Computed values

| Crystal | Space group | Case | Method | Remark | Result | experiment |
|---|---|---|---|---|---|---|
| PbFe2(AsO4)2(OH)2 | C2/m, #12 | T = 300 K | r²SCAN+U | - | four phonon percent of heat carrying phonons scattering 11; tunnelling percent of conductivity 17 | - |
| β-HgO2 | - | - | r²SCAN+rVV10 | - | field gradient Vzz (Hg) -42.3 ×10²¹ V/m²; field gradient's asymmetry (Hg) 0.20; quadrupole coupling size (Hg) 396 MHz; highest NQR line (Hg) 199 MHz | - |
| Bi3TaO7 | P-1, #2 | Sn_Bi, most favourable growth environment for this defect, position 2i, (x, y, z) = (0.27, 0.54, 0.87) | r²SCAN with HSE06 band edges | - | formation energy with Fermi level at valence band top (charge +1) 0.26 eV | - |
| Tm6UO12 | R-3 | U on Tm's site, in the growth that favours it most | r²SCAN with HSE06 band edges | further charges may be stable | formation energy with Fermi level at valence band top (charge +1) -3.55 eV | - |
| rhombohedral Al2O3 (0001) on cubic PbS (111) | - | - | r²SCAN+rVV10 with HSE06 band edges | this method missed its lab check | conduction offset (film less substrate) 3.89 eV | - |
| TaVIr2 | P4/mmm, #123 | - | r²SCAN | - | field gradient Vzz (Ta) -1.41 ×10²¹ V/m²; field gradient's asymmetry (Ta) 0.02; quadrupole coupling size (Ta) 108 MHz; highest NQR line (Ta) 23.1 MHz | - |
| P6/mmm LaGa2(0001) on Pnma BiF3(100) | - | - | r²SCAN+rVV10 with HSE06 band edges | this method failed a lab check: a barrier's change between two metals on one substrate | electron barrier 0.93 eV | - |
| alpha-Y2TiO5 | - | V_Ti[0], Ti-rich | r²SCAN | - | formation energy 13.82 eV | - |
| moissanite-6H (SiC) | - | - | r²SCAN | - | electron Frohlich coupling 0.451; electron polaron binding 55 meV; electron polaron mass 0.59 m_e | - |
| LaTaVGe2 | I-4m2, #119 | - | r²SCAN with spin–orbit coupling | - | magnetic anisotropy constant 0.59 MJ/m³; magnetic anisotropy energy 0.37 meV per magnetic atom | - |
| alpha-GeTe | R3m | - | rVV10 | - | isotropic shear modulus 21.3 GPa; isotropic Young's modulus 52.9 GPa; isotropic Poisson's ratio 0.239; elastic constant C11 81.2 GPa; elastic constant C12 19.5 GPa; elastic constant C13 20.8 GPa | shear modulus 20 GPa (resonant ultrasound spectroscopy at room temperature), Young's modulus 50.9 GPa (resonant ultrasound spectroscopy at room temperature), Poisson's ratio 0.27 (resonant ultrasound spectroscopy at room temperature) |
| Ba4Nb2O9 | P63/m, #176 | La_Ba, 2b (0, 0, 0) | r²SCAN with HSE06 band edges | - | transition level below conduction band (+1/0) 0.77 eV | - |
| MgP2 | P43212 | electrons | HSE06 with spin–orbit coupling | - | highest power factor over relaxation time (300 K) 6.1 ×10¹⁰ W/(m K² s); highest power factor over relaxation time (600 K) 14 ×10¹⁰ W/(m K² s); highest power factor over relaxation time (900 K) 23 ×10¹⁰ W/(m K² s) | - |
| Ca2HfO4 | Pbam, #55 | Ca_Hf | r²SCAN with HSE06 band edges | further charges may be stable | zero phonon line (electron capture at charge -1) 3.82 eV; relaxation energy (electron capture at charge -1) 0.89 eV; lower bound on the Huang Rhys factor (electron capture at charge -1) 15.9; classical barrier to nonradiative capture (electron capture at charge -1) 2.43 eV; emission peak if radiative (electron capture at charge -1) 2.93 eV; emission width at 300 K (electron capture at charge -1) 0.59 eV | - |
| SrPtAuGa2 | P4/nmm, #129 | - | r²SCAN | - | field gradient Vzz (Pt) -2.92 ×10²¹ V/m²; field gradient's asymmetry (Pt) 0.00 | - |
| SrCaZn | P4/nmm, #129 | - | r²SCAN | - | resistivity times mean free path along worst axis 44.9 ×10⁻¹⁶ Ω m² | - |
| BiAsS3 | Pnma, #62 | - | HSE06 with spin–orbit coupling | - | undoped Seebeck coefficient (600 K) -597 μV/K | - |
| β-K2SO4 (001) covered by cubic Cu3TaS4 (110) | - | - | r²SCAN+rVV10 | - | work of separation 0.57 J/m²; interface dipole 3.81 eV | - |
| BaCaGa | C2/m | - | r²SCAN | - | resistivity times mean free path along worst axis 94.7 ×10⁻¹⁶ Ω m² | - |
| rhombohedral Bi2Te3 (0001) on rhombohedral InSe (0001) | - | - | r²SCAN+rVV10 with HSE06 band edges | - | valence offset (film less substrate) 0.22 eV; conduction offset (film less substrate) -0.83 eV | - |
| CdGa4As4Se | R3m, #160 | H_i | HSE | - | transition level above valence band (+1/-1) 0.94 eV; transition level below conduction band (+1/-1) 0.17 eV | - |
| Ti2TaO6 | P42nm | - | r²SCAN+U shifted to the HSE06 gap | - | calculated onset above band gap 0.28 eV; direct absorption at 589 nm 24 per μm; efficiency of an ideal solar cell 0.5 μm thick by direct absorption 20.2 % | - |
| GaAlP2 | P-4m2, #115 | Al_i, under the most favorable growth conditions for the defect | r²SCAN with HSE06 band edges | further charges may be stable | formation energy with Fermi level in mid gap 2.95 eV | - |
| TlBiS2 | R-3m, #166 | Tl_Bi | DD-RSH-CAM | further charges may be stable | transition level above valence band (0/-2) 0.35 eV; transition level below conduction band (0/-2) 0.32 eV | - |